HSE06 predicts that CaIO6Rh [No. 149] (lattice fixed to that of BaRhO6I) has a calculated smallest direct gap of 3.053 eV.
DD-RSH-CAM gives CaMgSe2 [R-3m] a calculated smallest direct gap of 3.911 eV.
HSE06 gives RuSeZr [No. 216] a calculated smallest direct gap of 0.662 eV.
QSGW gives CsHNaP [No. 156] (at 2 gigapascals) a calculated smallest direct gap of 3.414 eV.
DD-r²SCANH+SOC gives CaF6Na2Zn [No. 225] a calculated smallest direct gap of 11.07 eV.
r²SCAN+D3(BJ)-ATM gives tilasite (AsCaFMgO4) (at 4 gigapascals) a calculated smallest direct gap of 5.353 eV.
HSE06 gives ordered Ca2Se0.5S2.5 [No. 8] (lattice fixed to that of Ba4SeS5) (remark: doubtful: a control may not isolate what it is meant to, or may not be quite as described) a calculated smallest direct gap of 2.838 eV.
LAK gives Br2HgI2Na2 [No. 1] a calculated smallest direct gap of 2.821 eV.
LDA predicts that Ca2MgSe3 [No. 164] (lattice fixed to that of Ca2MgS3) has a calculated smallest direct gap of 2.869 eV.
GW (G0W0 from HSE06) predicts that As2KTa [No. 122] (+1.6% (001) biaxial strain) has a calculated smallest direct gap of 1.255 eV.
Measurements on unstrained O6V2Zn (C2/m) find a smallest direct gap of 2.6 eV (powder, diffuse reflectance). DD-r²SCANH gives O6V2Zn [No. 38] (-1% (001) biaxial strain) a calculated smallest direct gap of 4.443 eV.
HISS predicts that CaGa2Se4 [P-42m] has a calculated smallest direct gap of 2.562 eV, an elastic constant C11 of 53.51 GPa, an elastic constant C12 of 45.98 GPa, an elastic constant C13 of 23.54 GPa, an elastic constant C33 of 58.96 GPa and an elastic constant C44 of -0.27 GPa.
TASK gives ordered CdSe0.5Te0.5 [No. 160] (-1% axial strain in the [0001] direction) a calculated smallest direct gap of 1.485 eV.
When OZn (P63mc) is measured, the band gap is 3.2 eV (bulk). r2SCAN gives OZn [No. 160] a calculated smallest direct gap of 1.177 eV.
r²SCAN+D3(BJ) predicts that CH4 [No. 217] (at 1 gigapascals) has a calculated smallest direct gap of 8.699 eV.
MS2 predicts that LuO4Ta [No. 36] has a calculated smallest direct gap of 4.038 eV.